Simulation summary

zinc-blende indium(III) phosphide (F-43m) was studied in r2SCAN, where its volume equals 26 Å3/atom. Experiment gives InP (F-43m) a volume of 25.03 Å³/atom (diffraction).

Within LDA, La3TlZn2 (P-3m1) is found to have a DOS near E_F (about ±0.4 eV) of 0.950 states/eV per atom.

Within PBEsol, orthorhombic potassium cyanide (Pmmn) is found to have a highest Γ-point phonon frequency of the simulation cell of 2098 1/cm.

Within HSE06, WPtCd (P4/nmm) (ε_biax = -1.5% in the (001) plane) is found to have a theoretical bandgap of 0.0 eV.

MgCd2S2Te (P3m1) (pressurized to 1.5 GPa) was studied in r2SCAN, where its theoretical bandgap equals 0.6 eV.

Within PBEsol, double perovskite strontium aluminum niobate (+4.5% strain along [111], no Poisson relaxation) is found to have a ΔE vs. the undeformed cell of 23.16 meV/atom and a uniaxial normal stress (compression negative) of 13.54 GPa.

Within LDA, YAgSe2 (C2/m) (ε_biax = +1% in the (010) plane) is found to have a volume of 25 Å3/atom.

HfTi2Pt9 (P-3m1) was studied in r2SCAN-L (remark: doubtful: it includes the strain energy of another functional's geometry), where its excess enthalpy over a mechanical mixture of Pm-3m TiPt3 and Pm-3m HfPt3 equals 6.228 meV/atom.